| Formula | Space group | System | Functional | Remark | E_vac − E_CBM [eV] | lab value |
|---|---|---|---|---|---|---|
| AlGaIn2P4(11-20) | P3m1 | 6.1-Å-thick slab | PBEsol | - | 4.38 | - |
| PbSe | - | (110) film, about 13 Å thick | r2SCAN+rVV10 | - | 3.75 | - |
| zinc-blende boron phosphide(110) | - | 6.4-Å-thick slab | LDA | - | 5.37 | - |
| LaI3 | R-3 | sheet, 1 layer | PBE+D4 | - | 3.66 | - |
| HZO (HfZrO4) | Pmmn | (100)-oriented surface, 5.4-Å-thick slab | PBEsol | - | 2.12 | - |
| In2PBi(11-20) | R3m | 8.8-Å-thick slab | PBEsol | - | 3.90 | - |
| AlScMgO4(11-20) | R3m | 6.5-Å-thick slab | r²SCAN | - | 1.71 | - |
| PbBrI | P3m1 | sheet, 1-layer slab | HSE06@PBE | doubtful | 3.57 | - |
| AlSc2N3(001) | I4/mmm | 6.5-Å-thick slab | PBE | - | 2.23 | - |
| SrBiO2Cl | Cmcm | (100) surface, 8.5 Å film | r²SCAN | - | 3.93 | - |
| rhombohedral LaAlO3 | R-3c | (11-20) surface, 10.7 Å film | PW91 | - | 2.46 | - |
| NaSb(001) | P21/c | 5.6-Å-thick slab | HSE06@PBE | - | 2.27 | - |
| MoSeTe | P63mc | sheet, 2-layer-thick film | rev-vdW-DF2 | doubtful | 3.66 | - |
| zinc-blende gallium phosphide(110) | F-43m | 9.6-Å-thick slab | LDA | - | 4.66 | electron affinity = 3.74 eV ((110) face, photoemission ionisation energy less the band gap) |
| Al4GaP5(100) | Imm2 | 3.9-Å-thick slab | HSE06@PBE | - | 3.45 | - |
| calcium magnesium silicide (CaMgSi) | Pnma | (001)-oriented surface, 12.4-Å-thick slab | HSE06 | doubtful: the step to a band edge, which was taken from another method's bands, may not hold here | 2.25 | - |
| AlBN2(11-20) | R3m | 7.1-Å-thick slab | HSE06@PBE | - | 2.37 | - |
| BN | F-43m | (110) surface, 7.7 Å film | PBE | - | 4.12 | BN (cubic, F-43m): electron affinity = -0.3 eV |
| alpha-vanadium pentoxide | Pmmn | sheet, 2-layer-thick film | r2SCAN+rVV10 | - | 6.88 | V2O5 (Pmmn): electron affinity = 6.46 eV |
| chalcopyrite magnesium silicon arsenide(110) | - | 4.2-Å-thick slab | PBEsol | - | 4.27 | - |
| GeSb2Te4 | R3m | sheet, 1 layer | LDA | doubtful | 4.41 | - |
| strontium cerate (SrCeO3) | P3m1 | (11-20)-oriented surface, 3.8-Å-thick slab | PBEsol | - | 2.50 | - |
| orthorhombic ZnGeN2 | Pna21 | (010) surface, 9.6 Å film | PBE | - | 4.30 | - |
| Bi2SbGaTe6 | Cm | sheet, 2-layer-thick film | rev-vdW-DF2 | doubtful | 4.98 | - |
| KO4Cl | Pnma | (001) surface, 3.7 Å film | PBE | - | 1.86 | - |
| rutile hafnium oxide(100) | - | 12.1-Å-thick slab | HSE06@PBE | - | 3.09 | HfO2 (phase not stated): electron affinity = 2.7 eV |
| chalcopyrite TlCuSe2(110) | - | 6.2-Å-thick slab | r²SCAN | - | 4.72 | - |
| cesium hexafluorosilicate (Cs2SiF6) | Fm-3m | (110)-oriented surface, 6.3-Å-thick slab | MS2 | - | 1.05 | - |
| anti-CdCl2-type Cs2O | R-3m | (11-20) surface, 6.2 Å film | HSEsol | - | 1.21 | Cs2O (R-3m): electron affinity = 0.6 eV (n-type) |
| ZnMgO2(110) | P4/mmm | 6.3-Å-thick slab | HSE06@PBE | - | 2.71 | - |
| Al2PAs(11-20) | P3m1 | 7.9-Å-thick slab | HSE06@PBE | - | 3.55 | - |
| Cd2AsBr | P3m1 | (11-20) surface, 6.2 Å film | PBE | - | 4.65 | - |